First-principles data

## tetragonal ordered SrS₀.₅Se₀.₅ (space group P4/mmm)
DFT (LDA) results
calculated min. direct gap: 2.190 eV

## YSi2NbO8 (space group I-4m2), on the lattice of LaSi2NbO8
sX-LDA results
calculated min. direct gap: 3.762 eV

## hexagonal AlRbSi (space group P-6m2)
DFT-HSE06 results
calculated min. direct gap: 1.153 eV

## rhombohedral ordered In₀.₇₅Ga₀.₂₅Te₀.₅Se₀.₅ (space group R3m), +2.25% shear, axes [1-100] and [11-20]
rVV10 results
remark: doubtful: the gap is so narrow that the bands may be crossed or inverted
calculated min. direct gap: 0.167 eV

## orthorhombic Ga₂Ru (space group Fddd), under 3 GPa pressure
revPBE0 results
calculated min. direct gap: 2.168 eV

## YSeO3F (space group P21/m), +0.75% uniaxial strain along [100]
DFT-HSE06 results
calculated min. direct gap: 5.609 eV

## orthorhombic BaF₆Pb₂ (space group Immm)
AM05 results
calculated min. direct gap: 4.896 eV

## tetragonal MgSe₄SiTl₂ (space group I-42m), +2% biaxial strain in (001), no Poisson relaxation
DFT-HSE06 results
calculated min. direct gap: 1.370 eV
ΔE vs. the undeformed cell: 3.630 meV/atom
average of the two in-plane principal stresses (tension taken as positive): 1.018 GPa

## cubic SrO₂ (strontium dioxide) (space group Pa-3)
DD-PBE0 results
calculated min. direct gap: 6.920 eV

## trigonal ordered Sc₀.₅Al₀.₅N (space group P3m1), under 2.5 GPa pressure
DFT-HSE06 results
calculated min. direct gap: 4.468 eV

## baddeleyite-type NNbO, (010)-plane biaxial strain: +1.5%
r2SCAN+D3(BJ) results
calculated min. direct gap: 2.307 eV
experiment: NNbO (P21/c): band gap = 2.1 eV (film)

## trigonal HfO₆Pb₂ (space group P-31m)
DFT-HSE06 results
calculated min. direct gap: 2.586 eV